{"compound": "ZnS", "space_group": "R3m", "system": "on the lattice of ZnSe", "method": "PBEsol", "calculated band gap [eV]": 1.49, "experiment": "unstrained ZnS (β, F-43m): band gap = 3.6 eV (0 K)"}
{"compound": "ordered RaSr0.5Ca0.5Br4", "space_group": "C2/m, #12", "system": "+1% [010] uniaxial strain", "method": "r2SCAN", "volume [Å³ per atom]": 36.6}
{"compound": "Ti2NiSi2", "space_group": "P4/mbm", "method": "PBEsol", "elastic constant C33 [GPa]": 251.6, "elastic constant C44 [GPa]": 137.3, "Poisson's ratio (Hill average)": 0.238, "longitudinal speed of sound in a polycrystal [km/s]": 7.849, "transverse speed of sound in a polycrystal [km/s]": 4.602, "elastic Debye temperature [K]": 637.0}
{"compound": "ordered Cd0.5Hg0.5S0.25Se0.75", "space_group": "P3m1, #156", "method": "LDA+SOC", "formation energy [eV per atom]": -0.39}
{"compound": "ZnGaInO4", "space_group": "R3m, #160", "system": "(10-10) plane strained biaxially by +1%", "method": "optB88-vdW", "calculated band gap [eV]": 1.22, "experiment": "unstrained ZnGaInO4 (R-3m): band gap = 3.5 eV (single crystal)"}
{"compound": "ordered CdSiP0.5Sb0.5As", "space_group": "C2, #5", "system": "ε = +2% along [010], all other strain components zero", "method": "HSE06", "remark": "without LO-TO splitting", "highest zone-center phonon [cm⁻¹]": 449}
{"compound": "ordered In0.5Ga0.5TeI", "space_group": "P1, #1", "method": "HSE06+D3(BJ)", "calculated band gap [eV]": 1.61}
{"compound": "AlWMo", "space_group": "I4mm, #107", "method": "SOGGA", "density of states within about 0.2 eV of the Fermi level [states/eV per atom]": 0.768, "mean Fermi velocity [10⁵ m/s]": 3.520, "Drude plasma energy (mean over directions) [eV]": 4.776, "Drude plasma energy (in the basal plane) [eV]": 4.298, "Drude plasma energy (along c) [eV]": 5.611, "resistivity times mean free path, ρλ (mean over directions) [10⁻¹⁶ Ω m²]": 9.774}
{"compound": "CsCl-type LaZn", "space_group": "Pm-3m", "method": "PET-OMAD-S (machine-learned potential)", "volume [Å³ per atom]": 24.9, "experiment": "volume = 26.37 Å³/atom (diffraction)"}
{"compound": "Zr2MoN", "space_group": "Immm", "method": "PBEsol", "lowest optical phonon at the zone centre (negative if imaginary) [cm⁻¹]": 152.4}
{"compound": "ordered Hg0.75Zn0.25Se0.5Te0.5", "space_group": "Amm2, #38", "method": "PET-OMAD-S (machine-learned potential)", "lowest optical phonon at the zone centre (negative if imaginary) [cm⁻¹]": 11.93}
{"compound": "Al2Ta3Ti3C4", "space_group": "P-3m1, #164", "method": "PBEsol", "elastic constant C33 [GPa]": 343.8, "elastic constant C44 [GPa]": 152.8, "Poisson's ratio (Hill average)": 0.199, "longitudinal speed of sound in a polycrystal [km/s]": 6.809, "transverse speed of sound in a polycrystal [km/s]": 4.173, "elastic Debye temperature [K]": 587.0}
{"compound": "Cu3AsSe4", "space_group": "I-42m, #121", "system": "ε = +1.6% along [001], all other strain components zero", "method": "r2SCAN", "density of states within about 0.2 eV of the Fermi level [states/eV per atom]": 0.282}
{"compound": "TlAgSiSe4", "space_group": "I-4, #82", "method": "WC", "volume [Å³ per atom]": 25.2}
{"compound": "Rb2NbF4", "space_group": "Fmmm", "method": "PET-OMat-S (machine-learned potential)", "volume [Å³ per atom]": 20.0}
{"compound": "AlMo", "space_group": "Fd-3m, #227", "method": "r2SCAN", "remark": "doubtful: two programs disagree under PBEsol", "electron-phonon coupling constant λ": 0.204}
{"compound": "Nb2LuYO8", "space_group": "C2, #5", "method": "HSE06", "formation energy [eV per atom]": -3.28}
{"compound": "ordered WS1.5Te0.5", "space_group": "P3m1, #156", "system": "+2% [11-20] uniaxial strain", "method": "r²SCAN+rVV10", "energy relative to the unstrained cell [meV/atom]": 4.977, "uniaxial stress, positive in tension [GPa]": 3.949}
{"compound": "Li3ScAs2", "space_group": "P-3m1", "method": "HSE06", "volume [Å³ per atom]": 15.9}
{"compound": "Pt9NiMn2", "space_group": "P-3m1, #164", "method": "r2SCAN", "remark": "without LO-TO splitting", "highest zone-center phonon [cm⁻¹]": 213}
{"compound": "Sb3AlN3P", "space_group": "P3m1, #156", "method": "r2SCAN", "remark": "without LO-TO splitting", "highest zone-center phonon [cm⁻¹]": 627}
{"compound": "MnNiAl", "space_group": "P4/nmm", "method": "r2SCAN", "lowest optical phonon at the zone centre (negative if imaginary) [cm⁻¹]": 156.1}
{"compound": "Ga5P3Sb2", "space_group": "R3m", "system": "-0.8% uniaxial strain along [11-20]", "method": "HSE06", "calculated band gap [eV]": 0.38}
{"compound": "HfNb2CN2", "space_group": "Immm", "method": "PET-OMat-S (machine-learned potential)", "formation energy [eV per atom]": -1.09}
{"compound": "K4H3Br", "space_group": "Pmmm, #47", "method": "r2SCAN", "electron effective mass [electron masses]": 0.53}
{"compound": "ordered Ta0.25Nb0.75VAl", "space_group": "Pmm2, #25", "system": "(001) plane strained biaxially by +1%", "method": "WC", "density of states within about 0.4 eV of the Fermi level [states/eV per atom]": 0.909}
{"compound": "NiAuO2", "space_group": "P63/mmc, #194", "system": "at the lattice parameters of AuRhO2", "method": "HSE06", "density of states within about 0.2 eV of the Fermi level [states/eV per atom]": 0.312, "spin polarisation near the Fermi level [%]": 87.57, "largest spin moment on one atom [μB]": 1.517}
{"compound": "MgCa4La", "space_group": "P4/mmm, #123", "system": "at the lattice parameters of SrCa4Mg", "method": "HSE06", "calculated band gap [eV]": 0.00}
{"compound": "MgCs2BrClI2", "space_group": "Immm, #71", "method": "PBEsol", "static dielectric constant": 7.9}
{"compound": "Mg2NH", "space_group": "R-3m, #166", "method": "r2SCAN", "remark": "without LO-TO splitting", "highest zone-center phonon [cm⁻¹]": 843}
{"compound": "NiCu3Ru4P4", "space_group": "P-43m, #215", "method": "SevenNet-0 (machine-learned potential)", "bulk modulus [GPa]": 191}
{"compound": "AlIn5Sb3As3", "space_group": "P3m1, #156", "method": "PBEsol", "elastic constant C44 [GPa]": 20.75, "Poisson's ratio (Hill average)": 0.297, "Vickers hardness (empirical estimate) [GPa]": 3.516, "longitudinal speed of sound in a polycrystal [km/s]": 3.853, "transverse speed of sound in a polycrystal [km/s]": 2.072, "elastic Debye temperature [K]": 220.7}